compound	space group	case	theory	remark	formation energy [eV atom⁻¹]	expt.
cubic CLi	F-43m	-	GGA-PBEsol	-	2.58	Li2C2 (orthorhombic, Immm): formation enthalpy = -59.5 kJ/mol, or -0.154 eV/atom (298.15 K)
rhombohedral HfMgO3	R3c	-	MACE-MPA-0 (machine-learned potential)	-	-3.34	-
cubic O6PbSnTi2	Fm-3m	-	GGA-PBEsol	-	-2.36	-
TaWTe4	-	sheet	PET-MAD-S 1.6 (machine-learned potential)	-	-0.25	-
tetragonal BaO6SrTi2	P4/mmm	-	GGA-PBE	doubtful: it includes the strain energy of another functional's geometry	-3.34	-
tetragonal O6PbSnSrZr	P4/mmm	-	GGA-PBEsol	-	-2.40	-
GaSe	-	atomically thin sheet	GGA-PBE	-	-0.60	-
rock-salt NW	-	-	SevenNet-0 (machine-learned potential)	-	0.17	NW (phase not stated): formation enthalpy = -24 kJ/mol
hexagonal GeSn	P6_3mc	-	r2SCAN+D3(BJ)	doubtful: it includes the strain energy of another functional's geometry	0.04	-
tetragonal GaSb	P4/mmm	-	GGA-PBE	-	0.11	GaSb (F-43m): formation enthalpy = -41.9 kJ/mol
orthorhombic HgO6Pt3	Cmmm	-	LDA	doubtful: it includes the strain energy of another functional's geometry	-0.84	-
CGaNb2 MAX phase	P6_3/mmc	-	GGA-PBEsol	-	-0.63	-